| Formula | Space group | System | Functional | Remark | Result | measured |
|---|---|---|---|---|---|---|
| RbEuS<sub>2</sub> | R-3m | (11-20) surface plane, film 4.1 angstroms in thickness | HSE06 | doubtful: it includes the strain energy of another functional's geometry | surface energy per unit area 0.49 J/m² | - |
| pyrite-type GeN<sub>2</sub> | - | (110) surface plane, film 5.0 angstroms in thickness | r2SCAN | - | surface energy per unit area 2.58 J/m² | - |
| K<sub>2</sub>Li<sub>2</sub>ThS<sub>4</sub> | C2/m | - | r2SCAN | - | directionally averaged hole effective mass (harmonic mean) 3.957 m_0 | - |
| NdOI | P4/nmm | - | mBEEF | - | density of states within about 0.4 eV of the Fermi energy 0.864 states/eV per atom; degree of spin polarisation around E<sub>F</sub> 99.99 %; maximum spin magnetic moment on a single atom 2.845 μ_B | - |
| Ca<sub>2</sub>Mn<sub>2</sub>P<sub>2</sub>N | C2/m | - | PBEsol | - | bulk modulus 101 GPa | - |
| MnAl<sub>2</sub> | Cmcm | substitutional Tl impurity at the Al site (TlAl) (next to 6 Al and 6 Mn), site fraction 1/24 | r²SCAN+rVV10 | not the ground state | density of states within about 0.4 eV of the Fermi energy 0.452 states/eV per atom; degree of spin polarisation around E<sub>F</sub> -28.18 %; total spin moment m<sub>s</sub> of the cell 29.3 μ_B; maximum spin magnetic moment on a single atom 2.890 μ_B | - |
| Ba<sub>3</sub>NiO<sub>4</sub> | R-3c | - | PBEsol | - | magnetization M 0.25 μB per atom | - |
| Mg<sub>3</sub>Zn<sub>5</sub>O<sub>8</sub> | Pm | neutral O vacancy (VO) (site 3 of 8), 32-atom host supercell | PBEsol | - | computed largest energy gap near the Fermi level 1.030 eV; computed E<sub>LUMO</sub> − E<sub>HOMO</sub> 1.030 eV | - |
| MnGa<sub>2</sub>S<sub>2</sub>Se<sub>2</sub> | P1 | neutral Se vacancy (VSe) (site 1 of 2), 35-atom host supercell | HISS | - | computed largest energy gap near the Fermi level 3.181 eV; computed E<sub>LUMO</sub> − E<sub>HOMO</sub> 3.181 eV; total spin moment m<sub>s</sub> of the cell 25 μ_B; maximum spin magnetic moment on a single atom 4.570 μ_B | - |
| Mn2AlSi | P4/mmm | - | PBEsol | - | formation energy per atom -0.35 eV per atom | - |
| Sr<sub>2</sub>FeAuO<sub>6</sub> | R-3 | (11-20) surface plane, film 8.4 angstroms in thickness | PBEsol | not the ground state | magnetization M 0.30 μB per atom | - |
| PdBr<sub>3</sub> | C2/m | nanosheet, number of layers: 3 | rVV10 | doubtful: the cells may differ in a second way, such as a distortion that only some of them made, so their differences needn't come from the stated change | cleaving energy 0.37 J/m² | - |
| La<sub>2</sub>ZnCrO<sub>6</sub> | R-3 | (11-20) surface plane, film 8.3 angstroms in thickness | HSE06 | - | computed energy band gap 2.20 eV | - |
| UO<sub>2</sub>F<sub>2</sub> | - | substitutional Se impurity at the F site (SeF) in a sheet, site fraction 1/14 | r2SCAN | doubtful: the result may have an error that comes from the set-up or the analysis | conduction band minimum below the vacuum level 7.27 eV | - |
| Hf<sub>3</sub>Zr<sub>3</sub>ZnBi<sub>2</sub> | P31m | substitutional Si impurity at the Bi site (SiBi), site fraction 1/12 | r2SCAN | - | unit-cell edge length a 7.679 angstrom; unit-cell edge length c 3.883 angstrom; mean distance between the dopant and its 9 nearest neighbours 2.913 angstrom; relative variation of the volume per atom -1.026 % | - |
| Sc<sub>4</sub>SiPS<sub>2</sub> | I-4m2 | (100) surface plane, film 13.1 angstroms in thickness | PBEsol | - | work function 3.69 eV | - |
| Ni2Si | Fm-3m | - | PBEsol | - | V/N 12.1 A^3/atom | Ni2Si (P63/mmc): volume 10.22 Å³/atom (diffraction) |
| SeS | P1 | Cl substituting for Se (site 1 of 3), 1 in 12 | SCAN0 | - | computed E<sub>LUMO</sub> − E<sub>HOMO</sub> 2.379 eV; total spin moment m<sub>s</sub> of the cell 1 μ_B; maximum spin magnetic moment on a single atom 0.438 μ_B | - |
| In<sub>5</sub>Ga<sub>3</sub>Te<sub>8</sub> | I4/mmm | neutral antisite In on the Te sublattice (InTe) (next to 1 Ga and 5 In), 32-atom host supercell, chemical potentials taken from the elemental phases | PBEsol | - | E<sub>form</sub> 0.90 eV | - |
| TaWS<sub>3</sub>Se | Cm | - | r²SCAN+D3(BJ)-ATM | - | formation energy per atom -1.03 eV per atom | - |
| MgSe | R3m | substitutional I impurity at the Se site (ISe) (site 3 of 3), site fraction 1/12 | GW (G₀W₀@r²SCAN) | - | computed largest energy gap near the Fermi level 2.368 eV; computed E<sub>LUMO</sub> − E<sub>HOMO</sub> 1.011 eV | undoped MgSe (zincblende, F-43m): band gap 4.0 eV |
| Hf<sub>3</sub>FePt<sub>12</sub> | P4/mmm | substitutional Ta impurity at the Hf site (TaHf) (site 1 of 2), site fraction 1/6 | r2SCAN | - | density of states within about 0.4 eV of the Fermi energy 0.362 states/eV per atom; degree of spin polarisation around E<sub>F</sub> -35.17 %; total spin moment m<sub>s</sub> of the cell 10.03 μ_B; maximum spin magnetic moment on a single atom 3.705 μ_B | - |
| MgCd4S2Se3 | Cm | Zn substituting for Cd (site 2 of 4), 1 in 12 | PBEsol | - | energy of substitution -0.12 eV | - |
| Ni8In3AuZn4 | Immm | - | r2SCAN | - | formation energy per atom -0.14 eV per atom | - |
| LaRhPtAl<sub>2</sub> | P4/nmm | (100) surface plane, film 8.7 angstroms in thickness | PBEsol | - | work function 3.88 eV | - |
| BaCuSbSe3 | P-1 | Mg substituting for Sb, 1 in 6 | PET-OMAD-S (machine-learned potential) | - | energy of substitution -2.19 eV | - |
| HfCoSi | Pnma | (001) surface plane, film 3.5 angstroms in thickness | LDA | - | work function 3.89 eV | - |
| La<sub>3</sub>CuSnS<sub>7</sub> | P6<sub>3</sub> | - | DD-RSH-CAM | - | computed largest energy gap near the Fermi level 3.362 eV; computed E<sub>LUMO</sub> − E<sub>HOMO</sub> 3.362 eV | - |
| ZrV3Mo2N6 | P3m1 | Cr substituting for Mo (site 1 of 2), 25% Cr | r2SCAN | - | density of states within about 0.4 eV of the Fermi energy 0.540 states/eV per atom | - |
| Sc<sub>2</sub>TiO<sub>5</sub> | Cmc2<sub>1</sub> | substitutional Ca impurity at the Sc site (CaSc) (site 1 of 2), site fraction 1/12 | r2SCAN | - | energy of substitution 4.49 eV | - |
| Ti<sub>6</sub>GaSn<sub>2</sub> | P31m | neutral H interstitial (H<sub>i</sub>), 27-atom host supercell, chemical potentials taken from the elemental phases | r2SCAN | - | E<sub>form</sub> -0.68 eV | - |
| Y<sub>3</sub>GeC | Pm-3m | - | PBEsol | - | computed energy band gap 0.00 eV | - |